CuAlGaS3Br [Cm], +4.5% shear strain between [001] and [010]
functional: TASK
computed band gap: 2.0 eV

monoclinic Sn₅S₃Te₂ [C2/m, no. 12], on the lattice of Pb5S3Te2
functional: HSE06
computed band gap: 0.2 eV

cubic strontium scandium niobium oxide (Sr₂ScNbO₆) [Fm-3m, no. 225], on the lattice of Sr2AlNbO6
functional: HSE06
computed band gap: 4.5 eV

rhombohedral silver strontium cadmium chloride (Ag₂SrCdCl₆) [R3, no. 146]
functional: DD-r²SCANH
computed band gap: 5.3 eV

Ba2Zn2SiSn [P-6m2]
functional: HSE06
computed band gap: 0.0 eV

ferroelectric LiNbO3 [R3c], +0.5% biaxial strain in the (0001) plane
functional: HSE06
computed band gap: 5.0 eV
expt.: unstrained LiNbO3 (R3c): optical gap 3.8 eV (single crystal, approximate, absorption edge at 330 nm)

tetragonal magnesium zinc oxide (Mg₄ZnO₅) [I4/mmm, no. 139], at 3 GPa
functional: HSE06
computed band gap: 4.8 eV

orthorhombic MgZn₃Se₃Te [Pmm2, no. 25]
functional: HSE06
computed band gap: 2.3 eV

tetragonal magnesium silver gallium telluride (Mg₂AgGaTe₄) [I-42m, no. 121], +1.5% uniaxial strain along [001]
functional: HSE06
computed band gap: 2.1 eV

Ga2Al2AsSb3 [Cm], on the lattice of Ga2Al2PSb3
functional: HSE06
computed band gap: 1.2 eV

trigonal K₂AlO₂F [P-3m1, no. 164], on the lattice of K2RhO2F
functional: HSE06
computed band gap: 5.0 eV

tetragonal Sn₅S₂Se₃ [I4/mmm, no. 139], on the lattice of Pb5S2Se3
functional: LDA
computed band gap: 0.0 eV

tetragonal gallium aluminum nitride (GaAl₃N₄) [P-4m2, no. 115]
functional: GW (G0W0@r²SCAN)
computed band gap: 4.7 eV
expt.: GaAl3N4 (alloy, P63mc): band gap 5.2 eV (film, doped, 295 K, photoluminescence)

monoclinic LaAlSeS [Pm, no. 6], +1.6% biaxial strain in the (001) plane
functional: TASK
computed band gap: 1.1 eV

rhombohedral sodium titanium fluoride (Na₃TiF₇) [R3m, no. 160]
functional: DD-RSH-CAM
computed band gap: 11.2 eV

trigonal sodium palladium fluoride (Na₂PdF₆) [P-3m1, no. 164], at 5 GPa
functional: LDA
computed band gap: 1.6 eV

orthorhombic In₄AlP₃Sb₂ [Imm2, no. 44], at 6 GPa
functional: HSE06
computed band gap: 1.1 eV

orthorhombic ZnSiO₃ [Amm2, no. 38], on the lattice of ZnGeO3
functional: DD-r²SCANH
computed band gap: 6.8 eV

hexagonal lanthanum iridium antimonide (LaIrSb) [P6₃/mmc, no. 194], on the lattice of LaNiSb
functional: HSE06
computed band gap: 0.0 eV

tetragonal Pt-Ni-Cu compound PtNiCu₂ [I4/mmm, no. 139]
functional: LDA
computed band gap: 0.0 eV

GaB3Sb2As2 [Cm], -1% uniaxial strain along [010]
functional: LC-ωPBE
computed band gap: 4.9 eV

tetragonal Al-Mo-W-Co compound Al₆MoWCo₄ [I4/mmm, no. 139]
functional: HSE06
computed band gap: 0.0 eV

trigonal InAlNSb [P3m1, no. 156]
functional: HSE06
computed band gap: 0.0 eV

stannite Cu2HgSiTe4 [I-42m]
functional: HSE06
computed band gap: 0.9 eV

orthorhombic cadmium lithium vanadium oxide (CdLiVO₄) [Cmcm, no. 63], at 5 GPa
functional: HSE06
computed band gap: 4.5 eV

monoclinic gold aluminum selenide (AuAlSe₂) [C2/m, no. 12]
functional: HSEsol
computed band gap: 1.8 eV

rhombohedral cesium lead bromide (CsPbBr₃) [R-3c, no. 167], +3% biaxial strain in the (0001) plane
functional: ωB97X
computed band gap: 6.6 eV

cubic barium ruthenium thallium oxide (Ba₂RuTlO₆) [Fm-3m, no. 225], on the lattice of Ba2RuAlO6
functional: HSE06
computed band gap: 2.5 eV

Sr2ZnTe2F2 [P-4m2]
functional: DD-RSH-CAM
computed band gap: 3.3 eV

27R-SiC, +1.5% uniaxial strain along [1-100]
functional: r²SCAN0
computed band gap: 3.8 eV
expt.: unstrained SiC (phase not stated): band gap 3.3 eV

monoclinic Sn₂HgO₂Cl₂ [C2/m, no. 12]
functional: HISS
computed band gap: 3.2 eV

Sn2Si3Ge5 [R3m], +2.25% shear strain between [0001] and [1-100]
functional: HSE06
computed band gap: 0.4 eV